DFT results

When BaPt (P63/mmc) is measured, the volume is 30.01 Å³/atom (293 K, diffraction). SG4 predicts that BaPt (P63/mmc) has a volume of 29.2 Å³ per atom.
DFT (LDA) predicts that YZrN2 (No. 123) has a volume of 12.5 Å³ per atom.
PET-OMat-S (machine-learned potential) predicts that Hf3VP4 (No. 156) has a volume of 17.0 Å³ per atom.
DFT-r2SCAN predicts that Ca3SnSe4 (No. 123) has a volume of 26.6 Å³ per atom.
MS0 predicts that In4AsP2Te (No. 65) has a volume of 23.4 Å³ per atom.
DFT-HSE06 gives InB4NAs4 (R3m) a volume of 14.1 Å³ per atom.
DFT-r2SCAN predicts that CaYPt4Zn2 (No. 187) has a volume of 18.8 Å³ per atom.
mBEEF gives Zr2Hf3Ir (No. 166) a volume of 20.5 Å³ per atom.
DFT-PBEsol predicts that AgSb3S6 (No. 12) has a volume of 21.8 Å³ per atom.
MACE-MPA-0 (machine-learned potential) predicts that Ta3ZrVN5 (P3m1) has a volume of 10.8 Å³ per atom.
DFT-r2SCAN predicts that Pd2In3 (No. 164) has a volume of 20.0 Å³ per atom.
PET-OMat-S (machine-learned potential) gives W3Cu (No. 71) a volume of 15.3 Å³ per atom.
PET-MAD-S 1.6 (machine-learned potential) predicts that InAlPSb (No. 26) has a volume of 27.3 Å³ per atom.
r2SCAN+rVV10+SOC predicts that GeAs2Te4 (No. 166) ((0001) in-plane biaxial strain of -1.2%) has a volume of 27.5 Å³ per atom.
In experiments on Ag3In (Pm-3m), the volume is 17.79 Å³/atom (diffraction). DFT-PBEsol predicts that Ag3In (No. 194) has a volume of 17.7 Å³ per atom.
DFT-r2SCAN predicts that YWN3 (No. 161) (-2% strain applied along the [11-20] axis) has a volume of 12.2 Å³ per atom.
TM gives Fr2Ga2Sb2O (No. 12) a volume of 30.7 Å³ per atom.
DFT-r2SCAN gives LaPdZn2Al (Imm2) a volume of 19.7 Å³ per atom.
rVV10 gives SnGe3S3Te (No. 6) a volume of 25.6 Å³ per atom.
PET-OMat-S (machine-learned potential) predicts that Zr2O (No. 58) has a volume of 16.0 Å³ per atom.
rVV10 predicts that TiWS2Se2 (No. 164) (P = 6 GPa) has a volume of 18.4 Å³ per atom.
DFT-PBEsol gives Ag4C2S5O (No. 1) a volume of 19.5 Å³ per atom.
SOGGA predicts that Zr3N2 (No. 166) has a volume of 14.1 Å³ per atom.
DFT (LDA) gives Cd2InBi (No. 123) a volume of 24.2 Å³ per atom.
DFT (LDA) predicts that ScRhGaAl4 (No. 123) has a volume of 16.1 Å³ per atom.
PET-OMat-S (machine-learned potential) gives InGa4Al3Sb8 (No. 160) a volume of 30.9 Å³ per atom.
DFT-PBEsol gives CaScCu2Pb2 (No. 164) ((0001) in-plane biaxial strain of +1.5%) a volume of 21.7 Å³ per atom.
optB88-vdW gives Lu2CCl2 (R-3m) (at 1.5 GPa) (remark: doubtful: the cell isn't fully relaxed) a volume of 19.4 Å³ per atom.
DFT-r2SCAN predicts that CdZn3Hg2S5Se (Cm) has a volume of 23.0 Å³ per atom.
PET-MAD-S 1.6 (machine-learned potential) predicts that ordered GeS0.5Se0.5 (No. 141) has a volume of 21.2 Å³ per atom.
In experiments on TaNO (P21/c), the volume is 10.76 Å³/atom (diffraction). optB88-vdW gives TaNO (No. 109) a volume of 13.3 Å³ per atom.
As measured, BaF2 (Fm-3m) has a volume of 19.86 Å³/atom (diffraction). DFT-PBEsol gives cubic BaF2 (relaxed from C2/m) a volume of 19.2 Å³ per atom.